Computed values

With HSE06@PBE, we obtain for a sheet of α-GeSe [Pnma] (1 layer) a theoretical energy gap of 1.60 eV. As measured, GeSe (Pnma) has a band gap of 1.26 eV (nanostructure, 4 layers, diffuse reflectance).
Calculations on a (110) slab of MoSi2-type ZnTi₂ [I4/mmm] (6.4 Å thick film) with RPBE (remark: doubtful: it includes the strain energy of another functional's geometry) yield an E_surf of 2.01 J m-2.
With DFT (r2SCAN), we obtain for a Sn-for-Ga substitution (Sn_Ga) (4-fold site) in beta-Ga₂O₃ (12.5% Sn doping) a cell length a of 12.43 Å, a b of 3.084 Å, a cell length c of 6.006 Å, an average distance from the impurity site to the 4 nearest atoms of 2.017 Å and a ΔV_atom/V_atom of 5.169 %.
Calculations on a N-for-O substitution (N_O) in rokühnite (H₄FeO₂Cl₂) (25% N doping) with MS2 yield a theoretical gap between the highest occupied and lowest unoccupied levels of 0.742 eV.
With PET-OMAD-S (machine-learned potential), we obtain for neutral antisite In on the As sublattice (In_As) in GaIn₂P₂As [P3m1] (relative to the pure elements, supercell of 24 atoms) an energy of formation of 1.91 eV.
With PBE0@PBE, we obtain for ordered Sn₀.₅Si₀.₅O₂ [Cmmm] a theoretical largest E_g near the Fermi energy of 4.851 eV and a theoretical gap between the highest occupied and lowest unoccupied levels of 4.851 eV.
With DFT (PBEsol), we obtain for the (110) surface of NbMoCr2N2 [P4mm] (8.5 Å film) (remark: doubtful) a D(E) averaged from about 0.2 eV below to about 0.2 eV above E_F of 0.698 states/eV per atom.
With DFT-LDA, we obtain for a neutral Mo-on-W antisite (site 1 of 2) in a sheet of W2MoS6 (27-atom cell) an electron affinity of 4.19 eV.
With DFT-LDA, we obtain for a 2D form of BiSbTe₃ [R3m] (number of layers: 3) (remark: doubtful) an electron affinity of 4.65 eV.
Calculations on a (101) slab of rutile GeO₂ [P4₂/mnm] (9.7 Å thick film) with PBEsol+D3(BJ) yield an ionization potential of 7.35 eV.
With PBE0@PBE, we obtain for Sn₃GeS₆Se₂ [P1] a theoretical energy gap of 3.49 eV.
Calculations on a (100) slab of AlIn₂Sb₃ [I4̄m2] (4.5 Å thick film) with PBE+D3(BJ) yield an ionization potential of 4.70 eV.
With DFT (r2SCAN), we obtain for a (0001) slab of Cd₂EuAs₂ [P3̄m1] (7.1 Å thick film) (remark: doubtful) a D(E) averaged from about 0.2 eV below to about 0.2 eV above E_F of 0.112 states/eV per atom and a spin polarization ratio near the Fermi energy of 83.04 %.
With MACE-MPA-0 (machine-learned potential), we obtain for an Ag-for-Co substitution (Ag_Co) in NiPtCoFe [Pmmm] (substituted fraction x = 1/8) a substitution energy E_sub of 0.89 eV.
Calculations on a Si-for-In substitution (Si_In) in GaInHgTe₄ [I4̄] (substituted fraction x = 1/5) with SevenNet-0 (machine-learned potential) yield a substitution energy E_sub of 0.91 eV.
Calculations on a (010) slab of GaInS₃ [Cm] (3.8 Å thick film) with PBE+D3(BJ) yield an ionization potential of 5.94 eV.
With PET-OMat-S (machine-learned potential), we obtain for a (110) slab of W₃V₂ [C2/m] (4.1 Å thick film) an E_surf of 3.04 J m-2.
Calculations on the (11-20) surface of Ti2CN [R-3m] (6.1 Å film) with PET-MAD-S 1.6 (machine-learned potential) yield an E_surf of 3.44 J m-2.
Calculations on a Nb-for-Ir substitution (Nb_Ir) (site 1 of 2) in Ir₃RuO₈ [Cmmm] (substituted fraction x = 1/6) with DFT (r2SCAN) yield a D(E) averaged from about 0.4 eV below to about 0.4 eV above E_F of 0.418 states/eV per atom.
With DFT (PBE), we obtain for a (112̄0) slab of In₂NP [P3m1] (3.9 Å thick film) an electron affinity of 3.82 eV.
Calculations on a neutral Li interstitial in Na5LiF6 [P-3m1] (36-atom cell) with DFT (PBE) (remark: doubtful) yield a total spin magnetic moment of the cell of 0.401 μ_B and a largest local magnetic moment (spin contribution) of 0.008 μ_B.
Calculations on a 2D form of SnSb₂Te₄ [R3̄m] (thickness 1 layer) with DFT-LDA yield an ionization potential of 5.13 eV.
With DFT (PBE), we obtain for a (111) slab of LiPd₃ [Pm3̄m] (9.0 Å thick film) a theoretical energy gap of 0.00 eV.
With DFT (PBE), we obtain for SnMg₂GeN₄ [Pc] a crystal density of 4.664 g/cm³, a nearest-neighbor distance averaged over all atoms of 1.983 Å, a cell length a of 5.382 Å, a b of 6.819 Å, a cell length c of 5.743 Å and an interaxial angle β in the conventional cell of 90.02 degrees.
Calculations on antiperovskite PbCa₃O [Pm3̄m] with DFT (r2SCAN) yield a bulk modulus B of 58 GPa.
With DFT (PBEsol), we obtain for a (112̄0) slab of ZnGeN₂ [P3m1] (6.4 Å thick film) a theoretical minimum direct energy gap of 0.518 eV. In the lab, bulk ZnGeN2 (beta-NaFeO2-type orthorhombic, Pna21) shows a band gap of 3.4 eV (powder, UV-vis diffuse reflectance).
With DFT (PBEsol), we obtain for a (110) slab of NiCoSi₂ [P4/mmm] (11.8 Å thick film) a D(E) averaged from about 0.2 eV below to about 0.2 eV above E_F of 0.570 states/eV per atom.
Calculations on Sb substituting for Sn in SnPb2Se2Te [C2/m] (1 in 5) with PET-MAD-S 1.6 (machine-learned potential) yield a substitution energy E_sub of 0.84 eV.
With DFT-LDA, we obtain for ordered PbTe₀.₂₅Se₀.₇₅ [Pm3̄m] a ΔH_mix relative to PbSe (Fm3̄m) and PbTe (Fm3̄m) of 27.81 meV per atom.
Calculations on Ti2AlN [P63/mmc] with DFT-LDA yield a D(E) averaged from about 0.4 eV below to about 0.4 eV above E_F of 0.451 states/eV per atom.
With DFT (r2SCAN), we obtain for a (100) slab of Mo₂Nb [Fmmm] (4.8 Å thick film) (remark: doubtful: it includes the strain energy of another functional's geometry) an E_surf of 3.23 J m-2.
With DFT (PBE), we obtain for a (110) slab of NbYBa₂O₆ [Fm3̄m] (12.0 Å thick film) an electron affinity of 2.74 eV.